Computed values

## SbS2 [C2/c]
HSE results
calculated band gap: 0.99 eV

## scheelite lanthanum niobate
SCAN results
calculated smallest direct gap: 4.630 eV
observed: LaNbO4 (monoclinic fergusonite, C2/c): band gap = 4.35 eV (powder, UV-vis diffuse reflectance)

## W3NbGe2Si6 [#12]
GGA-PBE results
density of states within about 0.4 eV of the Fermi level: 0.240 states/eV per atom

## Sn3GeO8 [#3]
mBJ results
remark: doubtful
hole mass (harmonic mean over directions): 3.193 m_e

## FePtNi3 [#107], biaxially strained by +2% in the (001) plane
GGA-PBE results
volume: 12.3 Å³ per atom

## Hf3AlC2 MAX phase [P63/mmc]
MACE-MPA-0 (machine-learned potential) results
elastic constant C44: 110.0 GPa
Poisson's ratio (Hill average): 0.228
longitudinal speed of sound in a polycrystal: 5.595 km/s
transverse speed of sound in a polycrystal: 3.323 km/s
elastic Debye temperature: 441.5 K

## Mo4Se4TeS3 [Cm], +1% uniaxial strain along [100]
PBE+D3(BJ) results
remark: doubtful
mean electron effective mass: 0.59 electron masses

## Ga2Al3Sb4As [#160]
PET-OMAD-S (machine-learned potential) results
elastic constant C44: 24.91 GPa

## NbNiCu2 [#216]
GGA-PBEsol results
formation energy: 0.01 eV per atom

## LiPd4Au2Cd [Pmmm]
GGA-PBE results
density of states within about 0.2 eV of the Fermi level: 0.401 states/eV per atom

## Bi3SbSe3Te3, sheet
GGA-PBE results
calculated smallest direct gap: 0.853 eV

## S (sulphur) [#51]
PBE+D3(BJ) results
bulk modulus: 39 GPa
observed: S (orthorhombic, Fddd): bulk modulus = 7.7 GPa